Simulation summary

crystal; space group; system; theory; remark; result; observed
monoclinic Hf2N7Nb3Zr2 (100) surface; C2/m; 9.9 Å thick layer; HSE12+SOC; -; calculated band-gap energy 0.00 eV; -
C14 Cr2Ti; P6_3/mmc; -; SevenNet-l3i5 (machine-learned potential); -; volume per atom 13.5 Å^3/atom; volume = 14.05 Å³/atom (diffraction)
BaIn2Te4; Cccm; Bi substituting for Te (site 1 of 2), 1 in 16; DFT-PBEsol; -; "net spin magnetic moment per cell 1 μ_B; maximum local spin moment 0.334 μ_B"; -
orthorhombic ordered Hf0.75Zr0.25O2; Amm2; neutral vacancy on the oxygen sublattice (site 5 of 6), pure-element reservoirs, 24-atom supercell; DFT-PBEsol; -; energy of formation 6.18 eV; -
Sc2Bi2Sb2Te9; Cm; sheet, 2 layers; HSE03; -; conduction band minimum below the vacuum level 4.10 eV; -
orthorhombic ordered GdNi4Si0.5Ge0.5; Immm; -; DFT-PBEsol; -; formation enthalpy -0.58 eV atom⁻¹; -
tetragonal GeRuSi (001) surface; P4/nmm; 5.4 Å thick layer; vdW-DF2; doubtful: it includes the strain energy of another functional's geometry; E_surf 0.52 J m-2; -
Ag3Ga2; -; film, in (0001) orientation,, roughly 11 angstroms thick; DFT (LDA); -; WF 4.24 eV; -